MACE-MPA-0 (machine-learned potential) predicts that La2TiVO6 in Fm-3m has a volume of 12.5 Å³ per atom.
DFT-PBEsol predicts that PtNi in Pmmn has a volume of 12.9 Å³ per atom.
PET-OMAD-S (machine-learned potential) predicts that RuTiCN in P6₃mc (external pressure of 2 GPa) has a volume of 9.9 Å³ per atom.
DFT-PBEsol predicts that MgZnO₂ in P3m1 (P3m1 configuration, 50% heteroatomic pairs) has a volume of 11.9 Å³ per atom.
SevenNet-l3i5 (machine-learned potential) gives NaAs in P4/mmm a volume of 20.5 Å³ per atom.
MACE-MPA-0 (machine-learned potential) predicts that Mg2SiO4 in Pbam has a volume of 9.1 Å³ per atom. Experimentally, Mg2SiO4 (Pnma) has a volume of 10.37 Å³/atom (295 K, diffraction).
DFT-PBEsol gives Ga₂CO in P3m1 (external pressure of 5 GPa) a volume of 12.1 Å³ per atom.
DFT-PBE gives YLuO3 in P3m1 a volume of 13.2 Å³ per atom.
rev-vdW-DF2 predicts that AgInTe₂ in P4̄m2 has a volume of 34.9 Å³ per atom. Measurements on AgInTe2 (I-42d) find a volume of 33.02 Å³/atom (diffraction).
MACE-MPA-0 (machine-learned potential) gives CaSeO₄ in Cmcm a volume of 14.7 Å³ per atom.
DFT-PBE gives ScCr₂Ge₂ in P2/c a volume of 15.8 Å³ per atom.
DFT-PBEsol gives ZrTa2 in I4/mmm (-3% uniaxial strain along [001]) a volume of 19.0 Å³ per atom.
DFT-PBEsol predicts that CdSnPAs in R3m has a volume of 26.7 Å³ per atom.
r2SCAN+rVV10 predicts that As2Te3 in C2/m (+1.6% uniaxial strain along [100]) has a volume of 29.6 Å³ per atom. When unstrained As2Te3 (C2/m) is measured, the volume is 28.35 Å³/atom (300 K, diffraction).
r2SCAN+rVV10 gives NbPtSe₄ in P2/m (external pressure of 1 GPa) a volume of 22.1 Å³ per atom.
DFT-PBE predicts that Ag₉InSnSb in P4mm has a volume of 19.4 Å³ per atom.